Computed values

| crystal | space group | system | lab value | method | remark | result |
|---|---|---|---|---|---|---|
| tetragonal Hf4RhZn | #123 | - | - | HSE | - | bulk modulus B 130 GPa |
| vacancy-ordered double perovskite rubidium hexachlorostannate | - | -2% strain applied along the [001] axis | unstrained Rb2SnCl6 (Fm-3m): optical gap 4.42 eV (powder, diffuse reflectance) | HSE | - | calculated direct band gap 3.847 eV |
| monoclinic Zr4TiV3As4 | #12 | - | - | PET-MAD-S 1.6 (machine-learned potential) | - | bulk modulus B 127 GPa |
| rock-salt barium oxide | #225 | -1% isotropic strain within the (001) plane | unstrained BaO (Fm-3m): highest zone-centre phonon 146 cm⁻¹ (infrared TO mode) | rigid-ion Morse (force field) | without LO-TO splitting | highest optical phonon frequency at Γ 291 cm-1 |
| trigonal V2PdAsS4 | #164 | - | - | DFT-LDA | - | calculated electronic band gap 0.00 eV |
| hexagonal Zr3Ag3Cu2 | #189 | - | - | GGA-PBEsol | - | elastic tensor component C33 120.1 GPa; elastic tensor component C44 45.98 GPa; Poisson's ratio (Hill) 0.377; longitudinal sound velocity v_l (polycrystalline) 4.390 km s⁻¹; transverse wave speed c_T in a polycrystalline solid 1.948 km s⁻¹; Debye temperature derived from elastic moduli 251.3 K |
| Ga2AlAsSe2S | Cm | - | - | TASK | - | orientationally averaged effective hole mass (harmonic average) 0.656 m0 |
| Sn5GeSi3C3 | Cm | +2% biaxial strain in the (010) plane, other dimensions held | - | PBEsol+D3(BJ) | - | calculated electronic band gap 0.00 eV |
| ZnAl4As4S | R3m | +0.8% biaxial strain in the (0001) plane | - | GGA-PBEsol | - | V/N 22.4 A^3/atom |
| orthorhombic In3PAs2 | #25 | - | - | r²SCAN | - | average electron effective mass 0.03 m0 |
| tetragonal ScTiCu4Al2 | #123 | - | - | GGA-PBEsol | - | minimum optical phonon frequency ω_min at the Γ point (imaginary modes negative) 67.05 cm-1; e-ph resistivity at 300 K (I ∥ ab) 13.61 μΩ-cm; 300 K lattice-scattering resistivity along c 13.87 μΩ-cm; electron-phonon coupling strength λ 0.199; electronic MFP λ_e (T = 300 K) 12.37 nm |
| trigonal InMnGaF6 | #149 | +3% isotropic strain within the (0001) plane | - | PBEsol0 | - | minimum optical phonon frequency ω_min at the Γ point (imaginary modes negative) 49.48 cm-1 |